Simulation summary

| Formula | Space group | Functional | Volume [Å³ per atom] | lab value |
|---|---|---|---|---|
| tetragonal CdS | P4₂/mnm, tetragonal | MACE-MPA-0 (machine-learned potential) | 27.7 | CdS (F-43m): volume 24.81 Å³/atom (diffraction) |
| cubic Zr₆Sc₂SO | Fm3̄m, cubic | AM05 | 20.4 | - |
| trigonal CdGeTeO₆ | P312, trigonal | r2SCAN | 12.0 | - |
| tetragonal RhZr₄Ge | I422, tetragonal | PBEsol | 19.2 | - |
| orthorhombic SnWTa₂ | Ama2, orthorhombic | r2SCAN-L | 18.0 | - |
| trigonal SnAgCsCl₆ | P312, trigonal | MACE-MPA-0 (machine-learned potential) | 36.5 | - |
| cubic V₃P | Pm3̄n, cubic | r2SCAN | 12.2 | - |
| orthorhombic AlMo₄Si₃Ge₄ | Imm2, orthorhombic | r2SCAN | 14.4 | - |